DFT results

## Cs3AuO (space group P63/mmc), neutral O interstitial, 30-atom cell
HSE06 results
calculated largest gap near E_F: 2.376 eV
calculated energy gap between occupied and unoccupied states: 2.376 eV

## wurtz-stannite CdAg2SiS4
LDA results
V/N: 21 A^3/atom

## Cu2CdSnSTe3 (space group Cm), Se substituting for Te (site 2 of 2), 1 in 12
HSE06 results
substitution energy E_sub: -0.3 eV

## (001)-oriented V3B3C surface (space group Cmcm), 4.4 Å thick film
HSE06 results
remark: doubtful: it includes the strain energy of another functional's geometry
specific surface energy: 3.8 J m-2

## Ni3VZr2 (space group R-3m), neutral missing zirconium atom, relative to the pure elements, supercell of 24 atoms
LDA results
remark: doubtful: it includes the strain energy of another functional's geometry
ΔE_f: 2.9 eV

## ZrSc3O6 (space group P2_1/m)
HSE06 results
remark: doubtful: the k-points may have missed a band edge, or a crossing of bands
electronic density of states near the Fermi level (within about 0.4 eV): 0.045 states/eV per atom

## In4CuAu (space group P4/mmm), neutral gold on the copper site, relative to the pure elements, supercell of 24 atoms
r²SCAN+SOC results
ΔE_f: -0.7 eV

## BaPt2InSn (space group P-1), neutral Sn-on-In antisite, 30-atom cell, from the pure elements
HSE06 results
remark: doubtful: it includes the strain energy of another functional's geometry
ΔE_f: -0.3 eV

## Bi3AuCa4 (space group P4/mmm)
r²SCAN+SOC results
electronic density of states near the Fermi level (within about 0.4 eV): 0.301 states/eV per atom

## ordered Rb0.5Li0.5Cl (space group P4/nmm), neutral native chlorine interstitial, relative to the pure elements, supercell of 32 atoms
r²SCAN results
ΔE_f: 1.1 eV

## (010)-oriented AlAg2 surface (space group Cm), 4.4 Å thick film
HISS results
calculated bandgap energy: 0.0 eV

## Na5NpO6 (space group C2/m), F substituting for O (site 1 of 2), 1 in 18
PBEsol+U results
total spin moment per cell: 1 μ_B
maximum local spin moment: 0.986 μ_B

## ordered MoS0.5Se1.5 (space group P3m1), neutral missing sulfur atom, relative to the pure elements, supercell of 24 atoms
rev-vdW-DF2 results
ΔE_f: 3.5 eV

## Pt4Au5 (space group I4/mmm), neutral H interstitial, 27-atom cell
r²SCAN results
largest displacement of a host atom: 0.086 angstrom

## ordered Cd0.25Zn0.75Se0.5Te0.5 (space group Cm)
r²SCAN+D3(BJ) results
enthalpy of formation: -0.6 eV/atom

## Co4LaCaP4 (space group P4/mmm), neutral interstitial boron atom, 40 atoms/cell
r²SCAN results
electronic density of states near the Fermi level (within about 0.4 eV): 0.490 states/eV per atom
spin polarization P close to the Fermi level: 12.39 %
total spin moment per cell: 11.47 μ_B
maximum local spin moment: 0.758 μ_B

## Ba3PbO4 (space group P4mm)
HSE06+D3 results
V/N: 20 A^3/atom

## Ti2Mo2C3 (space group R-3m)
HSEsol results
electronic density of states near the Fermi level (within about 0.4 eV): 0.243 states/eV per atom

## ordered Cd0.8Zn0.2Te (space group Cm)
HSE06 results
calculated largest gap near E_F: 1.585 eV
calculated energy gap between occupied and unoccupied states: 1.585 eV
experimental value: Cd0.8Zn0.2Te (alloy, F-43m): band gap = 1.57 eV (300 K, optical transmission cut-on)

## (001)-oriented TaTlSe3 surface (space group Pnma), 7.4 Å thick film
HSE06 results
VBM depth below vacuum: 5.5 eV

## Zn2Ba2O2SeTe (space group P3m1)
r²SCAN+D3(BJ)-ATM results
enthalpy of formation: -1.9 eV/atom

## Al2Cu3Ti5 (space group P3m1), neutral aluminum on the copper site (site 3 of 3), relative to the pure elements, supercell of 40 atoms
HSE06 results
remark: doubtful: it includes the strain energy of another functional's geometry
ΔE_f: -0.2 eV

## (001)-oriented Ga2CoZr surface (space group Cmcm), 9.5 Å thick film
GAM results
electronic density of states near the Fermi level (within about 0.2 eV): 0.588 states/eV per atom

## (101)-oriented Cd2RaP2 surface (space group I4/mmm), 12.2 Å thick film
PBEsol results
VBM depth below vacuum: 4.5 eV

## (010)-oriented AgCaSb surface (space group Pnma), 6.8 Å thick film
r²SCAN results
E_vac − E_CBM: 3.6 eV

## Bi3La7N2 (space group I4/mmm), substitutional phosphorus on the bismuth site (9-fold site), 1-in-6 replacement
HSE06 results
remark: doubtful: it includes the strain energy of another functional's geometry
substitution energy E_sub: 0.1 eV

## ordered Hf1.5Zr0.5Co (space group Pmc2_1), substitutional rhodium on the cobalt site (next to 5 Hf and 2 Zr), 1-in-8 replacement
optB88-vdW results
remark: doubtful: it includes the strain energy of another functional's geometry
substitution energy E_sub: -0.8 eV

## Engel's salt (KMgH9C2O10), neutral native oxygen interstitial, 46 atoms/cell
MVS results
total spin moment per cell: 2 μ_B

## (11-20)-oriented Al2CoTi surface (space group R-3m), 8.3 Å thick film
PBEsol results
specific surface energy: 1.7 J m-2

## Al6Ti7 (space group R-3m), neutral missing titanium atom (16-fold site), 52 atoms/cell
r²SCAN results
electronic density of states near the Fermi level (within about 0.4 eV): 0.753 states/eV per atom

## (10-10)-oriented NiCsI3 surface (space group P6_3/mmc), 6.8 Å thick film
LDA+U+SOC results
remark: not the ground state; doubtful: the cells may be in different spin or electronic states, so their differences needn't come from the stated change
calculated bandgap energy: 1.1 eV
experimental value: bulk NiCsI3 (P63/mmc): optical gap = 1.47 eV (powder, diffuse reflectance)

## Ir4Mg8Sr (space group I4/mmm)
HSE06 results
electronic density of states near the Fermi level (within about 0.4 eV): 0.456 states/eV per atom